Q: What does r²SCAN give for NaO8Tc2Tl3 (C2/m, #12)?
A: The plasma frequency is 0.36 eV, the rms electron group velocity at E_F is 0.88 ×10⁵ m/s, the λ × ρ_0 is 406 ×10⁻¹⁶ Ω m², the smallest principal plasma frequency is 0.30 eV, the Drude plasma energy (maximum over directions) is 0.42 eV and the ρλ along the most favorable axis is 363 ×10⁻¹⁶ Ω m².

Q: What does r²SCAN give for palladium(II) fluoride (P3121, #152)?
A: The volume per atom is 15 A^3/atom.
Measurements on PdF2 (P42/mnm) find a volume of 13.64 Å³/atom (diffraction).